Compound  Space group  System  Theory  Remark  Highest zone-center phonon frequency [cm⁻¹]  experiment
Zr6C5  C2/m  -  PET-OMAD-S (machine-learned potential)  without LO-TO splitting  633  -
WS2 (tungsten disulfide)  -  2D sheet, under an in-plane biaxial strain of +2%  GFN1-xTB (tight binding)  without LO-TO splitting  436  -
Mg2OsH6  Fm-3m  under biaxial strain of +3% in the (111) plane  DFT (PBEsol)  without LO-TO splitting  2071  -
Ga6AsSb5  Cm  -  MACE-MPA-0 (machine-learned potential)  without LO-TO splitting  221  -
wurtzite HgS  P63mc  -2.4% uniaxial strain along [11-20]  PET-MAD-S 1.6 (machine-learned potential)  without LO-TO splitting  284  unstrained HgS (P3121): highest zone-centre phonon = 342 cm⁻¹ (Raman and infrared spectroscopy)
cubic Laves phase LuCo2  Fd-3m  -  DFT (PBEsol)  without LO-TO splitting  279  -
HfZr2NbO8  I-4  -  MACE-MPA-0 (machine-learned potential)  without LO-TO splitting  651  -
ScInN2  C2/m  -  PET-OMAD-S (machine-learned potential)  without LO-TO splitting  587  -
LaAlTa2O8  P2  -  MACE-MPA-0 (machine-learned potential)  without LO-TO splitting  810  -
cubic perovskite CaSnO3  Pm-3m  -  CHGNet 0.3.0 (machine-learned potential)  without LO-TO splitting  687  -
InGa2AlAs4  P-4m2  under uniaxial strain of -3.6% in the [100] direction  GFN1-xTB (tight binding)  without LO-TO splitting  343  -
SnSi2C3  P3m1  -  DFT (PBEsol)  without LO-TO splitting  866  -
InAlPAs  R3m  -  DFT (PBE)  without LO-TO splitting  365  -
PbZnSeTe  Pmm2  -  DFT-LDA  without LO-TO splitting  217  -
LiAlZr2O6  P4/mmm  -  SevenNet-0 (machine-learned potential)  without LO-TO splitting  809  -
Pb4TeSe3  Pm-3m  under uniaxial strain of -3.6% in the [111] direction  optB86b-vdW  without LO-TO splitting  112  -